Simulation summary

r2SCAN+D3(BJ) run on SO3 (space group P-421c, No. 114), at p = 1 GPa finished: cell volume per atom = 12.4 Å3/atom; vs measured: SO3 (Pna21) at ambient pressure: volume = 14.34 Å³/atom (diffraction)
SevenNet-0 (machine-learned potential) run on ThCr2Si2-type BaRu2As2 (space group I4/mmm) finished: cell volume per atom = 21.8 Å3/atom
DFT (r2SCAN) run on GaBP2 (space group P3m1, No. 156) finished: cell volume per atom = 15.8 Å3/atom
PET-OMat-S (machine-learned potential) run on Cu4Au5Pd (space group Cmmm, No. 65) finished: cell volume per atom = 15.2 Å3/atom
DFT (PBEsol) run on CoCu2Al2 (space group Imm2) finished: cell volume per atom = 12.3 Å3/atom
DFT (PBEsol) run on wurtzstannite HgCu2GeS4, biaxially strained by +2.25% in the (010) plane finished: cell volume per atom = 20.1 Å3/atom; vs measured: unstrained HgCu2GeS4 (I-42m): volume = 19.84 Å³/atom (diffraction)
rigid-ion Morse (force field) run on layered CrLiO2, uniaxial strain ε = +1.6% along [0001] (remark: not the ground state) finished: cell volume per atom = 8.9 Å3/atom; vs measured: unstrained CrLiO2 (R-3m): volume = 8.76 Å³/atom (diffraction)
DFT (r2SCAN) run on TiCaF6 (space group R-3m, No. 166) finished: cell volume per atom = 12.0 Å3/atom
DFT (PBEsol) run on TaHfO4 (space group P4/nmm, No. 129), at p = 5 GPa finished: cell volume per atom = 10.2 Å3/atom
PET-MAD-S 1.6 (machine-learned potential) run on eta-Sn4Au (space group Ccce, No. 68), uniaxial strain ε = +2% along [010] finished: cell volume per atom = 25.8 Å3/atom; vs measured: unstrained Sn4Au (Aea2): volume = 24.84 Å³/atom (diffraction)
PET-OMat-S (machine-learned potential) run on GaIn3Zn2Mg12 (space group P-6, No. 174), biaxially strained by +1% in the (10-10) plane finished: cell volume per atom = 21.7 Å3/atom
hybrid DFT (HSE06) run on AlPS2Se2 (space group P1) finished: cell volume per atom = 25.1 Å3/atom
DFT-LDA run on Na3TaF8 (space group C2/c), at 4 GPa finished: cell volume per atom = 10.9 Å3/atom; vs measured: Na3TaF8 (C2/c) at ambient pressure: volume = 12.42 Å³/atom (diffraction)
DFT (PBEsol) run on ordered LaZn1.5Hg2.5 (space group C2, No. 5) finished: cell volume per atom = 22.7 Å3/atom
DFT (r2SCAN) run on Al3AgTi (space group P3m1, No. 156) finished: cell volume per atom = 18.0 Å3/atom
CHGNet 0.3.0 (machine-learned potential) run on MgSiO3 post-perovskite (space group Cmcm, No. 63) finished: cell volume per atom = 8.3 Å3/atom; vs measured: MgSiO3 (Pbca): volume = 10.42 Å³/atom (diffraction)